First-principles data

When tetragonal ordered Hf₀.₅Zr₀.₅O₂ (P4̄m2, No. 115) (+3% strain applied along the [001] axis) is calculated with GGA-PBE, the mean atomic volume is 11.7 Å3/atom.
We ran GGA-PBE on trigonal CoIr₂ (P3̄m1, No. 164) (+3% biaxial strain parallel to (0001)) and found that its mean atomic volume is 14.1 Å3/atom.
When high-temperature clinoenstatite (MgSiO3) (C2/c) (-0.5% biaxial strain in the (010) plane) is calculated with PET-OMat-S (machine-learned potential), the mean atomic volume is 10.4 Å3/atom. Experiment gives unstrained MgSiO3 (Pbca) a volume of 10.43 Å³/atom (diffraction).
We ran PBE+U on orthorhombic Au₂MnO₃ (Pmmn, No. 59) and found that its mean atomic volume is 13.7 Å3/atom.
When trigonal CdZn₂Se₃ (P3m1, No. 156) is calculated with PBE+D3, the mean atomic volume is 24.7 Å3/atom.
We ran GGA-PBE on trigonal InGa₂As₂Sb (P3m1, No. 156) and found that its mean atomic volume is 27.9 Å3/atom.
When hexagonal NbMoSe₄ (P6̄m2, No. 187) is calculated with GFN1-xTB (tight binding) (remark: doubtful: it relaxed to a cell whose proportions differ from the given one's by over 8%), the mean atomic volume is 18.8 Å3/atom.
We ran GGA-PBE on orthorhombic KCu₂NbSe₄ (Ama2, No. 40) and found that its mean atomic volume is 27.1 Å3/atom. In the lab, it shows a volume of 25.42 Å³/atom (diffraction).
We ran GGA-PBE on rhombohedral K₂Br₃ (R3̄c, No. 167) (under 2 GPa pressure) and found that its mean atomic volume is 32.7 Å3/atom.
When cubic ScGe₂TaO₆ (Fm3̄m, No. 225) is calculated with MACE-MPA-0 (machine-learned potential), the mean atomic volume is 13.3 Å3/atom.
We ran r²SCAN on Sr2HfZrO6 (Fm-3m) and found that its mean atomic volume is 14.1 Å3/atom.
When trigonal Si₃Ge₂Sn (P3m1, No. 156) (+1.5% strain applied along the [11̄00] axis) is calculated with GFN1-xTB (tight binding), the mean atomic volume is 24.4 Å3/atom.
We ran rigid-ion Morse (force field) on monoclinic ordered Zr₀.₂₅Ti₀.₇₅O₂ (P2/m, No. 10) and found that its mean atomic volume is 11.0 Å3/atom.
We ran AM05 on B2 CsCl and found that its mean atomic volume is 35.2 Å3/atom. Experiment gives it a volume of 35.04 Å³/atom (diffraction).
When tetragonal Ba₂LaCu₂VO₈ (P4/mmm, No. 123) is calculated with r²SCAN, the mean atomic volume is 12.9 Å3/atom.
We ran MACE-MPA-0 (machine-learned potential) on Ga5AlAs6 (C222) and found that its mean atomic volume is 23.6 Å3/atom.
We ran GGA-PBEsol on monoclinic Ag₃Cu₃Sn₂ (Pm, No. 6) (+2.4% biaxial strain parallel to (001)) and found that its mean atomic volume is 16.2 Å3/atom.
We ran LDA on orthorhombic TiVSi₂ (Pmm2, No. 25) and found that its mean atomic volume is 13.4 Å3/atom.
We ran r²SCAN on orthorhombic AgLiTa₂S₆ (Cmmm, No. 65) (under 6 GPa pressure) and found that its mean atomic volume is 18.8 Å3/atom.
We ran r2SCAN+rVV10 on trigonal HfTe₂ (P3̄m1, No. 164) and found that its mean atomic volume is 30.8 Å3/atom.
When orthorhombic ordered ZnS₀.₅Se₀.₅ (Pmn2₁, No. 31) (+1.6% biaxial strain parallel to (010)) is calculated with Stillinger-Weber (force field), the mean atomic volume is 21.8 Å3/atom.
We ran PET-OMat-S (machine-learned potential) on HfVO4 (I41md) and found that its mean atomic volume is 11.5 Å3/atom.
When cubic CaCdCo₄O₈ (F4̄3m, No. 216) (-2% biaxial strain parallel to (001)) is calculated with GGA-PBE, the mean atomic volume is 10.7 Å3/atom.
We ran GGA-PBEsol on cubic perovskite BaFeO₃ (+0.5% biaxial strain parallel to (001)) and found that its mean atomic volume is 11.8 Å3/atom. Measurements on unstrained BaFeO3 (R3m) find a volume of 13.08 Å³/atom (293 K, diffraction).
We ran GGA-PBE on α-K₂CO₃ and found that its mean atomic volume is 17.2 Å3/atom. In the lab, K2CO3 (P21/c) shows a volume of 15.71 Å³/atom (diffraction).
We ran GFN1-xTB (tight binding) on zinc-blende Sn₀.₅Ge₀.₅ and found that its mean atomic volume is 28.3 Å3/atom.
We ran SevenNet-0 (machine-learned potential) on monoclinic MgZn₅O₆ (Cm, No. 8) (-2.4% biaxial strain parallel to (001)) and found that its mean atomic volume is 12.1 Å3/atom.
We ran MACE-MPA-0 (machine-learned potential) on monoclinic W₂MoSi₆ (C2/m, No. 12) (-1% biaxial strain parallel to (010)) and found that its mean atomic volume is 13.3 Å3/atom.
When MgO (P63/mmc) is calculated with PET-OMAD-S (machine-learned potential), the mean atomic volume is 17.8 Å3/atom. As measured, MgO (Fm-3m) has a volume of 9.33 Å³/atom (298 K, diffraction).
We ran GGA-PBE on orthorhombic PbCuOS (Pmmm, No. 47) and found that its mean atomic volume is 18.3 Å3/atom.
We ran PET-OMat-S (machine-learned potential) on monoclinic ZrNbRu₂Si₂ (Pm, No. 6) (-1% biaxial strain parallel to (010)) and found that its mean atomic volume is 15.3 Å3/atom.
When tetragonal K₂AgFeH₆ (P4/mmm, No. 123) is calculated with PET-OMat-S (machine-learned potential), the mean atomic volume is 12.3 Å3/atom.